DFT results

Zr4WZn3 (space group P4/mmm), Ni substituting for Zn (next to 1 W, 5 Zn and 8 Zr), 1 in 12
functional: r2SCAN meta-GGA
unit-cell edge length a: 3.357 angstrom
c lattice constant: 13.12 angstrom
average of the 14 shortest interatomic distances from the doping site: 3.071 angstrom
relative change in volume per atom: -0.742 %

AgCuCdGeSe₄ (space group #82), gallium atom occupying a cadmium lattice site, substituted fraction x = 1/4
functional: r2SCAN meta-GGA
unit-cell edge length a: 5.869 angstrom
c lattice constant: 11.40 angstrom
average of the 4 shortest interatomic distances from the doping site: 2.485 angstrom
relative change in volume per atom: -0.557 %

Ca₂LaRuO₆ (space group #7), strontium atom occupying a calcium lattice site (6-fold site), substituted fraction x = 1/8
functional: r2SCAN meta-GGA
remark: not the ground state
unit-cell edge length a: 5.610 angstrom
b: 5.908 angstrom
c lattice constant: 9.860 angstrom
average of the 6 shortest interatomic distances from the doping site: 2.393 angstrom
relative change in volume per atom: 1.631 %

Cd2HgSe2Te (space group Imm2)
functional: HSE06 hybrid DFT
unit-cell edge length a: 4.456 angstrom
b: 4.463 angstrom
c lattice constant: 18.77 angstrom
density ρ: 6.324 g cm⁻³
average nearest-neighbour interatomic distance: 2.701 angstrom
shortest nearest-neighbor distance: 2.672 angstrom

Ca₂NBr (space group #166)
functional: r2SCAN meta-GGA
unit-cell edge length a: 3.710 angstrom
c lattice constant: 20.60 angstrom
measured: a = 3.717, c = 21.558 Å

TiW₆ (space group #148)
functional: r2SCAN meta-GGA
unit-cell edge length a: 11.81 angstrom
c lattice constant: 2.766 angstrom
density ρ: 17.15 g cm⁻³
average nearest-neighbour interatomic distance: 2.734 angstrom
shortest nearest-neighbor distance: 2.733 angstrom

Ta₃Si₅C₈ (space group #156), nitrogen atom occupying a carbon lattice site (site 3 of 8), N doping level: 3.12%
functional: r2SCAN meta-GGA
unit-cell edge length a: 3.166 angstrom
c lattice constant: 21.67 angstrom
average of the 4 shortest interatomic distances from the doping site: 1.991 angstrom
relative change in volume per atom: -0.344 %

Y₈Sn₅Bi (space group #82)
functional: r2SCAN meta-GGA
unit-cell edge length a: 9.316 angstrom
c lattice constant: 9.305 angstrom

Ni2CuAl (space group I4/mmm)
functional: r2SCAN meta-GGA
unit-cell edge length a: 3.734 angstrom
c lattice constant: 6.454 angstrom
density ρ: 7.673 g cm⁻³
average nearest-neighbour interatomic distance: 2.468 angstrom
shortest nearest-neighbor distance: 2.468 angstrom

ordered Hf₀.₅Ti₀.₅Se₂ (space group #74)
functional: r2SCAN meta-GGA
unit-cell edge length a: 7.335 angstrom
b: 7.570 angstrom
c lattice constant: 10.52 angstrom

TiFeCo₄ (space group #216), copper atom occupying a cobalt lattice site, substituted fraction x = 1/16
functional: DFT (PBEsol)
remark: doubtful
unit-cell edge length a: 6.518 angstrom
average of the 6 shortest interatomic distances from the doping site: 2.326 angstrom
relative change in volume per atom: 0.420 %

HfZr₂Pt₄Sb₄ (space group #42), rhodium atom occupying a platinum lattice site, substituted fraction x = 1/12
functional: r2SCAN meta-GGA
unit-cell edge length a: 8.987 angstrom
b: 8.987 angstrom
c lattice constant: 12.56 angstrom
average of the 7 shortest interatomic distances from the doping site: 2.687 angstrom
relative change in volume per atom: -0.244 %

CsSnTe₂S (space group #2)
functional: r2SCAN meta-GGA
unit-cell edge length a: 7.336 angstrom
b: 8.146 angstrom
c lattice constant: 8.339 angstrom

WMo₂Se₆ (space group #8)
functional: r2SCAN+D3(BJ)
unit-cell edge length a: 13.14 angstrom
b: 3.305 angstrom
c lattice constant: 10.03 angstrom
density ρ: 7.646 g cm⁻³
average nearest-neighbour interatomic distance: 2.526 angstrom
lattice angle β of the conventional cell: 122.1 degrees

ordered In₀.₇₅Al₀.₂₅P (space group #121), zinc atom occupying an indium lattice site (site 1 of 2), substituted fraction x = 1/12
functional: r2SCAN meta-GGA
unit-cell edge length a: 5.746 angstrom
c lattice constant: 11.57 angstrom
average of the 4 shortest interatomic distances from the doping site: 2.396 angstrom
relative change in volume per atom: -1.588 %

InGa₅P₆ (space group #25), zinc atom occupying a gallium lattice site (site 3 of 3), substituted fraction x = 1/10
functional: DFT (PBEsol)
unit-cell edge length a: 3.882 angstrom
b: 11.73 angstrom
c lattice constant: 5.481 angstrom
average of the 4 shortest interatomic distances from the doping site: 2.340 angstrom
relative change in volume per atom: -0.344 %

Ga₇P₃As₄ (space group #146)
functional: r2SCAN meta-GGA
unit-cell edge length a: 10.42 angstrom
c lattice constant: 9.652 angstrom

ordered In₀.₅Al₀.₅Sb (space group #156)
functional: r2SCAN meta-GGA
unit-cell edge length a: 4.485 angstrom
c lattice constant: 7.406 angstrom
density ρ: 4.959 g cm⁻³
average nearest-neighbour interatomic distance: 2.719 angstrom
average distance between Al and its 4 nearest neighbours: 2.711 angstrom

YSc2N3 (space group Cmcm), S substituting for N (next to 4 Sc and 1 Y), 1 in 18
functional: r2SCAN meta-GGA
unit-cell edge length a: 11.49 angstrom
b: 6.667 angstrom
c lattice constant: 4.706 angstrom
average of the 5 shortest interatomic distances from the doping site: 2.471 angstrom
relative change in volume per atom: 2.589 %

Y₅Ge₃C (space group #193)
functional: r2SCAN meta-GGA
unit-cell edge length a: 8.486 angstrom
c lattice constant: 6.509 angstrom

RbInMo₂O₈ (space group #164), fluorine atom occupying an oxygen lattice site (1-fold site), substituted fraction x = 1/24
functional: r2SCAN meta-GGA
unit-cell edge length a: 5.846 angstrom
c lattice constant: 7.625 angstrom
mean nearest-neighbor distance d_NN of the dopant site: 1.924 angstrom
relative change in volume per atom: 0.471 %

ordered KTa₀.₇₅Nb₀.₂₅O₃ (space group #229)
functional: r2SCAN meta-GGA
unit-cell edge length a: 7.984 angstrom

Ag₅Al₃ (space group #160), lithium atom occupying a silver lattice site (site 4 of 5), substituted fraction x = 1/20
functional: r2SCAN meta-GGA
unit-cell edge length a: 2.914 angstrom
c lattice constant: 54.19 angstrom
average of the 12 shortest interatomic distances from the doping site: 2.873 angstrom
relative change in volume per atom: -0.539 %

Sc2Ni2BiSb (space group R3m), Cu substituting for Ni (next to 1 Bi, 3 Sb and 4 Sc), 1 in 8
functional: r2SCAN meta-GGA
unit-cell edge length a: 4.357 angstrom
c lattice constant: 21.38 angstrom
average of the 8 shortest interatomic distances from the doping site: 2.704 angstrom
relative change in volume per atom: 0.733 %

HfSn₂SiO₈ (space group #119), gallium atom occupying a silicon lattice site, substituted fraction x = 1/4
functional: r2SCAN meta-GGA
unit-cell edge length a: 6.695 angstrom
c lattice constant: 6.452 angstrom
average of the 4 shortest interatomic distances from the doping site: 1.837 angstrom
relative change in volume per atom: 1.122 %

Au₅Ga₂Ge₂ (space group #12), zinc atom occupying a gallium lattice site, substituted fraction x = 1/6
functional: r2SCAN meta-GGA
unit-cell edge length a: 12.98 angstrom
b: 3.903 angstrom
c lattice constant: 8.545 angstrom
average of the 10 shortest interatomic distances from the doping site: 2.885 angstrom
relative change in volume per atom: -0.061 %

SrPS3 (space group P21/c)
functional: HSE06 hybrid DFT
unit-cell edge length a: 6.756 angstrom
b: 7.647 angstrom
c lattice constant: 11.45 angstrom
measured: a = 6.643, b = 7.557, c = 11.397 Å (on the paper's own axes)

ZrSSe (space group #186), chlorine atom occupying a sulfur lattice site, substituted fraction x = 1/8
functional: r2SCAN+D3(BJ)
unit-cell edge length a: 3.722 angstrom
c lattice constant: 12.22 angstrom
average of the 3 shortest interatomic distances from the doping site: 2.693 angstrom
relative change in volume per atom: -0.134 %

pyrite-type PdSe₂, germanium atom occupying a palladium lattice site, substituted fraction x = 1/8
functional: r2SCAN meta-GGA
unit-cell edge length a: 6.292 angstrom
average of the 6 shortest interatomic distances from the doping site: 2.788 angstrom
relative change in volume per atom: 2.670 %

Hf₂Zr₆CN₇ (space group #2), scandium atom occupying a zirconium lattice site (site 3 of 3), substituted fraction x = 1/12
functional: r2SCAN meta-GGA
unit-cell edge length a: 3.238 angstrom
b: 7.241 angstrom
c lattice constant: 8.579 angstrom
average of the 6 shortest interatomic distances from the doping site: 2.275 angstrom
relative change in volume per atom: -0.371 %

zinc-blende CdSe (space group F-43m), Ti substituting for Cd, 1 in 16
functional: r2SCAN meta-GGA
unit-cell edge length a: 6.127 angstrom
average of the 4 shortest interatomic distances from the doping site: 2.582 angstrom
relative change in volume per atom: -0.310 %

Mn₅Ir (space group #189), zinc atom occupying a manganese lattice site (next to 2 Ir and 10 Mn), substituted fraction x = 1/30
functional: r2SCAN meta-GGA
unit-cell edge length a: 4.384 angstrom
c lattice constant: 4.013 angstrom
average of the 12 shortest interatomic distances from the doping site: 2.561 angstrom
relative change in volume per atom: 0.689 %